- zirconium oxide Zr3O (space group R-3c, no. 167): r²SCAN formation energy from the elements -1.53 eV/atom
- In2Al4NP5 (space group Cm): GGA-PBEsol formation energy from the elements -0.40 eV/atom
- GeSn4 (space group R-3m, no. 166): MACE-MPA-0 (machine-learned potential) formation energy from the elements 0.04 eV/atom
- Janus SnSSe (space group P3m1, no. 156): PBE+D3(BJ) formation energy from the elements -0.44 eV/atom
- zirconium tungsten sulfide ZrW2S6 (space group P-3m1, no. 164): PBE+rVV10L (remark: doubtful: it includes the strain energy of another functional's geometry) formation energy from the elements -0.85 eV/atom
- Mg-Ag-Sn compound MgAg4Sn (space group F-43m, no. 216): r²SCAN (remark: doubtful: it includes the strain energy of another functional's geometry) formation energy from the elements 0.01 eV/atom
- GaAl2As3 (space group Cm), Cm order with 44% unlike pairs: GGA-PBEsol formation energy from the elements -0.39 eV/atom
- 12R-plumbous iodide (space group R-3m, no. 166): r2SCAN+rVV10 formation energy from the elements -1.01 eV/atom [measured: PbI2 (P-3m1): formation enthalpy = -175.48 kJ/mol (298 K)]
- Ca-Ga compound CaGa2 (space group P6/mmm, no. 191), relaxed from P-3m1: GGA-PBE (remark: doubtful: it includes the strain energy of another functional's geometry) formation energy from the elements -0.45 eV/atom [measured: CaGa2 (P63/mmc): formation enthalpy = -116 kJ/mol (give or take 0.05, at 298 K, by liquid-gallium solution calorimetry)]
- CSn9 (space group I-4, no. 82): GGA-PBEsol formation energy from the elements 0.23 eV/atom
- AgGaSeTe (space group P-6m2, no. 187): DFT-LDA (remark: doubtful: it includes the strain energy of another functional's geometry) formation energy from the elements 0.04 eV/atom
- Zn4S3O (space group Cm): WC (remark: doubtful: it includes the strain energy of another functional's geometry) formation energy from the elements -0.91 eV/atom